r²SCAN run on cubic sodium lead fluoride Na2PbF4 [Fd-3m] finished: formation energy = -2.71 eV atom⁻¹
r²SCAN run on trigonal yttrium aluminum tungsten oxide YAlWO6 [P312] finished: formation energy = -3.07 eV atom⁻¹
r2SCAN+U run on orthorhombic lithium cobalt oxide Li3Co2O6 [Fdd2] finished: formation energy = -1.40 eV atom⁻¹
r2SCAN+U run on rhombohedral lithium manganese oxide Li2MnO3 [R-3m] finished: formation energy = -2.02 eV atom⁻¹; vs expt.: Li2MnO3 (C2/m): formation enthalpy -1230 kJ/mol (powder, quoted experimental value)
HSEsol run on monoclinic AsBr5Ca4 [C2/m] finished: formation energy = -2.05 eV atom⁻¹
PBE run on BaHgGeSe4 [Ama2] finished: formation energy = -0.83 eV atom⁻¹
r²SCAN run on rhombohedral cesium lutetium oxide CsLuO2 [R-3m] finished: formation energy = -2.85 eV atom⁻¹
r²SCAN run on ZrTi2N4 [Pnma] finished: formation energy = -1.59 eV atom⁻¹
HSEsol run on KLiSnAs2 [I-4m2] finished: formation energy = -0.51 eV atom⁻¹
r²SCAN run on tetragonal tantalum palladium hydride Ta5Pd2H5 [I4mm] finished: formation energy = -0.20 eV atom⁻¹
r²SCAN run on orthorhombic Y-Cd compound YCd3 [Cmcm] finished: formation energy = -0.33 eV atom⁻¹
PBE run on γ-FeHO2 [Cmc21] finished: formation energy = -1.14 eV atom⁻¹; vs expt.: formation enthalpy -549.6 kJ/mol (at 298 K, by acid-solution calorimetry)